Calculated properties

## celestine (SrSO$_4$)
r²SCAN+D3 results
remark: of the electrons alone, at long wavelengths
RI: 1.64
double refraction: 0.0120
measured: refractive index 1.622 (celestine), size of the birefringence 0.009 (celestine, at 589 nm, gamma minus alpha)

## D024 ZrPd$_3$ in P6$_3$/mmc, no. 194
PET-MAD (a learned potential that was trained on r²SCAN), at its own relaxed structure and not DFT's results
heat of formation: -0.84 eV/atom
measured: formation enthalpy -338 kJ/mol

## vacancy-ordered double perovskite Rb$_2$TeBr$_6$
LAK results
heat of formation: -1.16 eV/atom

## Ag$_2$MoI$_4$O$_{14}$ in C2/c, no. 15
LAK results
heat of formation: -0.75 eV/atom